With DFT-HSE06, we obtain for tetragonal Ba4NaAgLi2Te4F4 in I-42m a ΔEf of -2.39 eV/atom.

Calculations on the (001) surface of CaO2 in Immm (11.4 Å film) with DFT-HSE06 yield a conduction band minimum below the vacuum level of 0.81 eV.

Calculations on a neutral Ga-on-Mg antisite in rhombohedral MgZnGa4O8 in R3m (56-atom supercell, elemental reference states) with DFT-PBEsol yield a formation enthalpy of 2.81 eV.

With SevenNet-l3i5 (machine-learned potential), we obtain for Mn3Fe4 in I4mm (remark: without LO-TO splitting) an ω_max(Γ) of 365 cm-1.

With DFT-PBEsol, we obtain for a C substitutional on N (next to 2 Ti and 4 Zr) in monoclinic HfZr4TiN6 in Pm (site fraction 1/12) a substitution energy of 1.71 eV.

With DFT-HSE06, we obtain for orthorhombic Si3C in Cmcm a N(E) within ~0.4 eV of EF of 0.048 states/eV per atom.

Experimentally, Sb2Te3 (R-3m) has a volume of 31.24 Å³/atom (diffraction). With DFT (LDA), we obtain for Sb2Te3 in C2/m an atomic volume of 31.5 Å³ per atom.

With DFT-HSE06, we obtain for orthorhombic Sr3Mg2Au3Sn(010) surface in Amm2 (13.5 Å thin film) a theoretical E_gap of 0.00 eV.

With DFT-HSE06, we obtain for hexagonal Nb4VN5 in P-6m2 a N(E) within ~0.4 eV of EF of 0.059 states/eV per atom.

With DFT-r2SCAN, we obtain for the (10-10) surface of LaY2In6 in P6/mmm (14.7 Å film) a surface energy σ of 0.73 J m⁻².

Calculations on rhombohedral BeHg3TeS3 in R3m with DFT-r2SCAN yield an atomic volume of 24.8 Å³ per atom.

With DFT-r2SCAN, we obtain for a Mo substitutional on Ti in monoclinic TiTa5 in P21/m (site fraction 1/4) a cell length a of 5.703 Å, a length of lattice vector b of 4.656 Å, a c-axis length of 8.528 Å, a ⟨dNN⟩ (dopant site, 8-fold coordination) of 2.791 Å and a change in average atomic volume of -0.398 %.

With DFT-HSE06, we obtain for the (11-20) surface of Fe2Co3Pd3 in P3m1 (5.3 Å film) a theoretical E_gap of 0.00 eV.

With BEEF-vdW, we obtain for a S substitutional on Se (site 2 of 2) in tetragonal La8GeSe7 in I4/mmm (site fraction 1/14) a N(E) within ~0.4 eV of EF of 0.643 states/eV per atom.

Calculations on a neutral Sb-on-Hf antisite (3-fold site) in hexagonal Hf3C2Sb in P63/mmc (48-atom host supercell) with DFT-HSE06 yield a N(E) within ~0.4 eV of EF of 0.267 states/eV per atom.

Calculations on monoclinic Mg4RuRhIrAu in P2/m with mBEEF (remark: doubtful: it includes the strain energy of another functional's geometry) yield a ΔEf of -0.37 eV/atom.

With DFT-PBEsol, we obtain for Sn substituting for Ga (site 2 of 3) in Ca2Pd3AuGa4 in C222 (1 in 12) (remark: doubtful: the cells may differ in a second way, such as a distortion that only some of them made, so their differences needn't come from the stated change) a N(E) within ~0.4 eV of EF of 0.503 states/eV per atom.

With DFT-HSE06, we obtain for 3R-copper aluminum oxide(11-20) surface (8.5 Å thin film) a theoretical minimum direct band gap of 3.059 eV.

Calculations on trigonal KCrOsO6(11-20) surface in P312 (5.1 Å thin film) with HSEsol (remark: not the ground state) yield a theoretical E_gap of 2.98 eV.

Calculations on a free-standing 2D crystal of monoclinic WMoS3Se in Pm (1L) with rev-vdW-DF2 (remark: doubtful) yield a CBM effective mass of 0.46 mₑ.

Calculations on monoclinic Ni4Au in C2/m with DFT (LDA) yield a magnetic moment of 0.45 μB per atom.

Calculations on a Pd substitutional on Au in L12 AuCu3 in Pm-3m (site fraction 1/8) with DFT-HSE06 yield a N(E) within ~0.4 eV of EF of 0.210 states/eV per atom.

Calculations on a neutral Al interstitial in Nb4AlC2As in P-6m2 (32-atom cell, from the pure elements) with PET-MAD-S 1.6 (machine-learned potential) yield a formation enthalpy of 0.44 eV.

Calculations on monoclinic Zr2Ni4GaSb in C2/m with SevenNet-l3i5 (machine-learned potential) yield an atomic volume of 15.5 Å³ per atom.

Calculations on the neutral Ga self-interstitial in triclinic Ba2GaAsO in P-1 (30-atom supercell, elemental reference states) with PBEsol+D3(BJ) (remark: doubtful: it includes the strain energy of another functional's geometry) yield a formation enthalpy of 0.95 eV.

Calculations on trigonal Ga12Al6ON14As3 in P31m with DFT-HSE06 yield a N(E) within ~0.4 eV of EF of 0.113 states/eV per atom.

With DFT-r2SCAN, we obtain for monoclinic NiC4N2H8O4 in C2/m a magnetic moment of 0.11 μB per atom.

With DFT (LDA), we obtain for orthorhombic Cs3KCl4 in Cmmm a theoretical largest energy gap near the Fermi level of 4.740 eV and a theoretical gap between the highest occupied and lowest unoccupied levels of 4.740 eV.

With r2SCAN+D3(BJ), we obtain for a free-standing 2D crystal of monoclinic ZrSn2S2Se4 in C2/m (thickness of 2 layers) a cleaving energy of 0.31 J m⁻².

Calculations on W2Rh3Co3 in P-6m2 with DFT-PBEsol yield a N(E) within ~0.4 eV of EF of 0.749 states/eV per atom, a spin polarization near the Fermi level of -4.18 % and a largest single-site spin moment (m_max) of 0.550 Bohr magnetons.

With DFT-HSE06, we obtain for monoclinic CsSnFBr2(010) surface in P21/m (8.7 Å thin film) (remark: doubtful: the cells may differ in a second way, such as a distortion that only some of them made, so their differences needn't come from the stated change) a conduction band minimum below the vacuum level of 2.12 eV.

With DFT-PBEsol, we obtain for the (100) surface of UPb2 in Cmmm (4.5 Å film) a magnetic moment of 0.54 μB per atom.